DFT results

Calculations on Hf₃SnC (space group Cmcm) with r2SCAN meta-GGA yield a volume of 18 Å³ per atom.
With r2SCAN meta-GGA, we obtain for CuSi₃₅C₃₆ (space group P3m1) a volume of 10 Å³ per atom.
Calculations on marcasite-type RuN₂ with r2SCAN meta-GGA yield a volume of 9 Å³ per atom.
With r2SCAN meta-GGA, we obtain for Sc₃IrO₇ (space group C222₁) a volume of 11 Å³ per atom.
Calculations on Zr₃Cd₃N (space group Fd-3m) with r2SCAN+rVV10 yield a volume of 18 Å³ per atom.
Calculations on gamma-Cu₅Zn₈ with DFT (PBEsol) yield a volume of 13 Å³ per atom. Experimentally, it has a volume of 13.46 Å³/atom (diffraction).
Calculations on Tl₂PbZrSe₄ (space group C2/c) with r2SCAN meta-GGA yield a volume of 29 Å³ per atom. When it is measured, the volume is 27.93 Å³/atom (296 K, diffraction).
With r2SCAN meta-GGA, we obtain for Sr5Bi3O12 (space group P-1) a volume of 15 Å³ per atom.